DFT-PBE gives AlBaCuH₆ in F4̄3m a volume of 12.0 A^3/atom.

rSCAN gives GeNiRe in F4̄3m (remark: doubtful) a volume of 15.0 A^3/atom.

DFT-PBEsol gives Cu₂FP in R3̄m (pressurized to 6 GPa) a D(E) averaged from about 0.2 eV below to about 0.2 eV above EF of 0.294 states/eV per atom and an avg. Fermi velocity vF of 6.454 10⁵ m/s.

MACE-MPA-0 (machine-learned potential) gives C₇Hf₃Nb₂Ti₂ in Imm2 ((001) in-plane biaxial strain of -0.75%) a strain energy of 2.396 meV/atom and an average in-plane stress (tensile positive) of -4.452 GPa.

r2SCAN+D3(BJ) predicts that O₂SnZn in P4mm (pressurized to 1.5 GPa) has a relative change in volume ΔV/V0 of -3.748 %.

HSE06@PBE gives strontium zirconium oxide in Imma a calculated direct gap Eg,dir of 5.657 eV.

DFT-r2SCAN gives CrCuSeTe in P3m1 a D(E) averaged from about 0.2 eV below to about 0.2 eV above EF of 0.204 states/eV per atom, an avg. Fermi velocity vF of 3.530 10⁵ m/s, a spin polarization near EF of 70.31 % and a largest on-site spin moment of 3.295 Bohr magnetons.

DFT-r2SCAN gives Ni in Fm-3m a D(E) averaged from about 0.2 eV below to about 0.2 eV above EF of 1.441 states/eV per atom, an avg. Fermi velocity vF of 3.181 10⁵ m/s, a spin polarization near EF of -80.31 % and a largest on-site spin moment of 0.771 Bohr magnetons. When it is measured, the ordered moment is 0.6 μB (for Ni, reduced to saturation at 0 K).